Calculated properties

We ran vdW-DF2 on a N atom occupying an O lattice site (2-fold site) in α-sodium vanadium trioxide (1/24 substitution) (remark: doubtful) and found that its computed widest gap near the Fermi level is 2.042 eV. Experimentally, undoped NaVO3 (C2/c) has a band gap of 3.1 eV (powder, 295 K, diffuse reflectance).

When the (10-11) surface plane of HfFe$_6$Sn$_6$ [P6/mmm] (8.1 Å thick layer) is calculated with PBEsol (remark: not the ground state), the density of states within about 0.2 eV of the Fermi level is 0.893 states/eV per atom, the spin polarisation near the Fermi level is -19.65 % and the largest spin moment on one atom is 2.369 μB.

We ran PET-OMAD-S (machine-learned potential) on metallic silver [Im-3m] and found that its volume is 16.7 Å³ per atom. In the lab, Ag (Fm-3m) shows a volume of 17.06 Å³/atom (diffraction).

We ran LDA on the (11-20) surface plane of ordered Cd$_{0.5}$Zn$_{0.5}$S$_{0.75}$Se$_{0.25}$ [R3m] (10.0 Å thick layer) and found that its computed band gap is 1.77 eV.

When TaRh$_3$ [P6$_3$/mmc] is calculated with SOGGA, the volume is 14.1 Å³ per atom. Measurements on TaRh3 (Pm-3m) find a volume of 14.38 Å³/atom (diffraction).

We ran mBEEF on La$_6$In$_2$N [Fm-3m] (remark: doubtful: it includes the strain energy of another functional's geometry) and found that its formation energy is -0.68 eV per atom.

When a (11-20)-oriented film of ordered K$_{0.5}$Na$_{0.5}$GeAs (about 8 Å thick, with indium in place of the outermost sodium) is calculated with LDA, the computed band gap is 0.56 eV.

When an Au atom occupying an Al lattice site in MnAl$_{12}$ [Im-3] (with 2.08% gold) is calculated with PBEsol, the density of states within about 0.4 eV of the Fermi level is 0.322 states/eV per atom.